DFT results

With DFT (PBE), we obtain for ordered Sc<sub>0.5</sub>Al<sub>0.25</sub>In<sub>0.25</sub>N in Cm, no. 8 an average electron effective mass of 0.53 m_0.
With DFT-LDA, we obtain for the (1 1 0) B1 ZrC surface (9.9 Å thick) an electronic density of states near the Fermi level (within about 0.2 eV) of 0.347 states/eV per atom.
With DFT (PBE), we obtain for the (0001) α-quartz SiO<sub>2</sub> surface (5.5 Å thick) a mean nearest-neighbor separation of 1.591 angstrom, a height difference between the highest and lowest nuclei in the film of 4.706 angstrom and a shortest interatomic distance of 1.533 angstrom.
Calculations on the (1 1 0) SnS<sub>2</sub> surface in I-42d, no. 122 (6.5 Å thick) with PBE+D3 yield a calculated smallest direct gap of 1.731 eV. When bulk SnS2 (P-3m1) is measured, the smallest direct gap is 2.88 eV (optical measurement).